| Compound | Symmetry | System | Method | Remark | Result | experiment |
|---|---|---|---|---|---|---|
| CsCl-type cobalt monosilicide | #221 | - | PET-OMat-S (machine-learned potential) | without LO-TO splitting | top optical phonon 265 cm⁻¹ | CoSi (B20 cubic, P213): highest zone-centre phonon = 423.4 cm⁻¹ (single crystal, 40 K, inelastic neutron scattering) |
| K3RbCdAs2 | R3m | - | r2SCAN+D3(BJ)-ATM | doubtful | static permittivity 7.9 | - |
| AgCuMgCa3 | #139 | - | HSE06 | - | longitudinal speed of sound in a polycrystal 3.870 km/s; transverse speed of sound in a polycrystal 2.055 km/s; elastic Debye temperature 227.0 K | - |
| VNb2Ta2N5 | #156 | - | PBEsol+DMFT | - | largest lasting moment of a d shell in the paramagnet 0.050 μB; largest instantaneous moment of a d shell 1.686 μB; mass enhancement of the quasiparticles 1.130 | - |
| silicon carbide | #136 | - | PBEsol | - | volume 10.8 Å³ per atom | SiC (R3m): volume = 10.36 Å³/atom (diffraction) |
| CuIn3P2S2 | P-4m2 | - | PBEsol | - | volume 23.0 Å³ per atom | - |
| Ge3S2SeTe3 | #146 | - | rVV10 | - | energy of formation -0.10 eV per atom | - |
| MgBa2As2 | #36 | - | MN15-L | - | mean electron mass 0.46 electron masses | - |
| zinc-blende cadmium sulfide | #216 | - | AFQMC | - | bulk modulus 63 GPa | CdS (wurtzite, P63mc): bulk modulus = 62 GPa (298 K) |
| BaAsF | Cmcm | -1% biaxial strain in the (001) plane | PBEsol | doubtful | density of states within about 0.2 eV of the Fermi level 0.157 states/eV per atom | - |
| MgZn4Se5 | I-4 | - | SevenNet-l3i5 (machine-learned potential) | - | bulk modulus 54 GPa | - |
| GaAl3N4 | Amm2 | -1.5% biaxial strain in the (001) plane | r²SCAN | - | lattice constant a 3.067 Å; lattice constant b 6.134 Å; lattice constant c 8.935 Å; density 4.085 g/cm³; mean distance to the nearest neighbour 1.885 Å; shortest distance from Ga to its first shell of neighbours 1.928 Å | - |
| M'-gadolinium tantalate | - | under +1.5% shear between [010] and [100] | PBEsol+U | - | largest spin moment on one atom 6.847 μB | - |
| SrCaAuBi | F-43m | - | BEEF-vdW | - | bulk modulus 35 GPa | - |
| Ti6Al3C2N | Cm | +1.2% biaxial strain in the (010) plane | MACE-MPA-0 (machine-learned potential) | - | volume 13.9 Å³ per atom | - |
| In2Al2AsBi3 | R3m | on the lattice of In2Al2AsSb3 | PBEsol | - | density of states within about 0.2 eV of the Fermi level 0.052 states/eV per atom | - |